How well do first-principles methods describe C6H8O5 (P2/c)?

Volume. Experiment gives 8.54 Å³/atom (203 K, diffraction). Calculations give 8 Å³/atom with r²SCAN+rVV10, 8.282 Å³/atom with rVV10, 8.112 Å³/atom with r²SCAN+D3(BJ) and 8.249 Å³/atom with HSE06+D3.